First-principles data

According to PBE+D4, orthorhombic HInO2(100) in Pmn2_1 (13.3 Å thick film) has an ionization energy of 6.43 eV. At the LDA level, an atomically thin sheet of hafnium oxide shows an ionization energy of 8.25 eV. At the PBE level, Cd substituting for In (next to 1 Ga, 2 S and 1 Se) in In2Ga2S3Se in Pm (1 in 8) shows an a of 5.665 angstrom, a unit-cell edge length b of 3.894 angstrom, a length of lattice vector c of 9.838 angstrom, an average of the 4 shortest interatomic distances from the doping site of 2.613 angstrom and a volumetric strain based on volume per atom of 9.132 %. According to r²SCAN, tetragonal IrPdGe(100) in P4/nmm (9.7 Å thick film) (remark: doubtful: it includes the strain energy of another functional's geometry) has an E_surf of 1.52 J/m². At the PBE level, a (100) film of SnSb (about 15 Å thick, with Si for the outermost Sn) (remark: doubtful) shows a density of electronic states g(E) within roughly 0.2 eV on either side of the Fermi level of 0.384 states/eV per atom. According to PBE, Ga substituting for Si (site 2 of 6) in Si6C5Ge in Cm (5.56% Ga) has an a of 10.90 angstrom, a unit-cell edge length b of 3.159 angstrom, a length of lattice vector c of 9.637 angstrom, a mean dopant–nearest-neighbour distance of 1.981 angstrom and a volumetric strain based on volume per atom of 0.335 %. According to PBE+D3, tetragonal BiCuSeO(100) in P4/nmm (7.9 Å thick film) has a theoretical bandgap energy of 0.49 eV. Experiment gives bulk BiCuSeO (ZrSiCuAs type, P4/nmm) a band gap of 0.8 eV (indirect). According to SevenNet-l3i5 (machine-learned potential), Vac_Ga^{0} (site 1 of 3) in trigonal InGaN2 in P3m1 (36-atom cell, μi = μi(pure element)) has an E_f of 6.60 eV. According to PBE, the (100) surface of Cd4ZnTe5 in Imm2 (9.2 Å film) has an ionization energy of 5.30 eV. According to PBE, orthorhombic HfTiSi2 in Pmc2_1 has an a of 3.720 angstrom, a unit-cell edge length b of 5.145 angstrom and a length of lattice vector c of 6.752 angstrom. At the PBEsol level, tetragonal LaSbTe(100) in P4/nmm (6.5 Å thick film) shows a density of electronic states g(E) within roughly 0.2 eV on either side of the Fermi level of 0.772 states/eV per atom. According to PBEsol, a neutral N vacancy (next to 1 Ge and 3 Si) in SnGeSi4N8 in R3m (28-atom cell, from the pure elements) (remark: doubtful: it includes the strain energy of another functional's geometry) has an E_f of 3.94 eV. At the r2SCAN+rVV10 level, rhombohedral AlGa3P2As2 in R3m shows a max. Γ phonon freq. (computed cell) of 443.7 1/cm. At the PBEsol level, monoclinic HfZrTi3MoN6 in Cm shows a mean interatomic distance between hafnium and its 6 nearest neighbouring atoms of 2.183 angstrom and a mean interatomic distance between zirconium and its 6 nearest neighbouring atoms of 2.223 angstrom. According to WC, zinc blende aluminum phosphide in F-43m has a theoretical bandgap energy of 1.50 eV. When AlP (F-43m) is measured, the band gap is 2.4 eV (300 K). At the r²SCAN level, a neutral H interstitial in TiIrO4 in Cmmm (24-atom cell, from the pure elements) shows an E_f of -0.47 eV. At the HSE06@PBE level, Ba2YNbO6 in Fm-3m shows a theoretical Eg (direct) of 4.880 eV. Experimentally, Ba2YNbO6 (Fm-3m) has a band gap of 3.8 eV (powder, diffuse reflectance). At the PET-OMAD-S (machine-learned potential) level, the (11-20) surface of GaAl4PAs4 in R3m (8.0 Å film) shows an E_surf of 0.78 J/m². At the LDA level, rhombohedral CdHg4Te5(11-20) in R3m (6.9 Å thick film) shows an ionization energy of 5.11 eV. According to HSE06, orthorhombic In2Al3P5(100) in Imm2 (8.0 Å thick film) has an electron affinity (EA) of 3.91 eV. According to HSE06, cubic NaLi3TiSe4 in P-43m has a theoretical bandgap energy of 3.18 eV. According to Stillinger-Weber (force field), triclinic Cd3HgZnTe5 in P1 has a modulus of rigidity (Hill average) of 18.81 GPa, a Young's modulus E in the Hill approximation of 49.46 GPa, a max. Γ phonon freq. (computed cell) of 255.8 1/cm and a ΔH_mix relative to Cd4ZnTe5 (Cm) and Hg4ZnTe5 (Cm) of 0.002 meV atom⁻¹. At the WC level, the (11-20) surface of LuScPCl in R3m (7.6 Å film) (remark: doubtful: it includes the strain energy of another functional's geometry) shows an E_surf of 1.14 J/m². According to MACE-MPA-0 (machine-learned potential), Vac_Sb^{0} in trigonal SbTe2 in P-3m1 (Te-rich limit, 27-atom supercell) (remark: doubtful: it relaxed to a cell whose proportions differ from the given one's by over 8%) has an E_f of 1.25 eV. At the PBEsol level, tetragonal Ba2Sr2HfZr3O12 in P4mm (remark: doubtful: the cell and its end members may not have kept one structure) shows a ΔH_mix relative to BaSrHf2O6 (P4/mmm) and BaSrZr2O6 (P4/mmm) of 0.079 meV atom⁻¹. At the HSE06 level, the (11-20) surface of hexagonal diamond Si in P63/mmc (9.5 Å film, hydrogen-capped) shows a theoretical bandgap energy of 1.98 eV. Experiment gives bulk Si (4-layer polytype, P63/mmc) a band gap of 1.2 eV (optical transmission). According to MACE-MPA-0 (machine-learned potential), orthorhombic HfPtSi2 in Pmn2_1 (remark: without LO-TO splitting) has a highest Γ-point phonon frequency of 295 1/cm. At the SevenNet-l3i5 (machine-learned potential) level, Ge_Pb in hexagonal SiPb in P6_3mc (1 out of 18) shows a substitutional energy of -0.65 eV. According to SevenNet-l3i5 (machine-learned potential), rhombohedral zinc silicon nitride(11-20) in R3m (6.1 Å thick film) has an E_surf of 1.11 J/m². At the MACE-MPA-0 (machine-learned potential) level, monoclinic IrCoSi2(001) in P2_1 (4.6 Å thick film) shows an E_surf of 1.56 J/m². At the HSE06@PBE level, monoclinic SiGe(001) in C2/c (5.6 Å layer with hydrogen surface passivation) shows an ionization energy of 5.69 eV. According to PBE, corundum-type indium oxide(0001) (12.3 Å thick film) has a theoretical Eg (direct) of 1.213 eV. When bulk In2O3 (Ia-3) is measured, the band gap is 2.6 eV.